DFT results

Na5LuMo4O16 [I4_1/a] by r2SCAN => E_form -2.4 eV atom⁻¹
NaThS2 [R-3m] by r2SCAN => density 5.55 g/cm^3, formation energy with respect to competing phases 81 meV/atom, cohesive energy of the solid 5.10 eV atom⁻¹, density of states at the Fermi level 0.67 per eV per atom
Ba2NiZrO6 [Fm-3m] by r2SCAN => optical permittivity ε_opt 8.35, wavenumber of the softest optical phonon 135 cm⁻¹, wavenumber of the highest vibrational mode at the Brillouin zone center with TO–LO splitting 712 cm⁻¹, refractive index for light polarised along the slowest principal axis 2.89, maximum principal-axis Born charge Z* for Zr 8.09 e
PbHgI4 [C2/m] by HSE06 => computed band gap E_g 1.8 eV
LiAuBi [F-43m] by PBEsol => logarithmic average phonon frequency ω_log 8.4 meV, intrinsic London penetration depth 41 nm, coherence length ξ of the defect-free superconductor 4237 nm, electron–phonon coupling constant times mean square phonon energy 90 meV²
InSbS3 [Pnma] by HSE06+D3 => magnetization M 0.0 μB/atom
La2SnS4 [I-42d] by r2SCAN => optical permittivity ε_opt 9.16
NaSbP2Se6 [P2_1] by r²SCAN+rVV10 (remark: without LO-TO splitting) => highest phonon wavenumber at q = 0 (without LO–TO splitting) 514 cm⁻¹
MgPd2Sn [P4/mmm] by r²SCAN, from the optical spectrum => plasma frequency of the conduction electrons 7.21 eV
BiSbO4 [P2/c] by r2SCAN => average volume per atom 14 Å³ per atom [experiment: BiSbO4 (C2/c): volume = 12.86 Å³/atom (293 K, diffraction)]
CsCdSbSe3 [Cc] by r²SCAN+rVV10 => density 5.16 g/cm^3, formation energy with respect to competing phases 17 meV/atom, cohesive energy of the solid 2.96 eV atom⁻¹
ZrGa2 [Cmmm] by r2SCAN => average volume per atom 18 Å³ per atom [experiment: volume = 17.69 Å³/atom (diffraction)]